When AuZn (Pm-3m) is measured, the C11 is 147.4 GPa (single crystal, experiment), the C12 is 126.3 GPa (single crystal, ultrasonic pulse echo) and the C44 is 66.6 GPa (single crystal, 0 K, resonant ultrasound spectroscopy). According to PET-OMAD-S (machine-learned potential), B2 AuZn (Pm-3m) has a shear modulus (Hill average) of 20.46 GPa, a Young's modulus (Hill average) of 58.31 GPa, an elastic constant C11 of 135.3 GPa, an elastic constant C12 of 127.6 GPa, an elastic constant C44 of 51.18 GPa and a Poisson's ratio (Hill average) of 0.425. According to PBEsol, Al₇ScN₈ (#8) has a density of 3.294 g/cm³, a mean distance to the nearest neighbour of 1.900 Å, a lattice constant a of 20.86 Å, a lattice constant b of 3.157 Å, a lattice constant c of 5.488 Å and a β of the conventional cell of 105.1 °.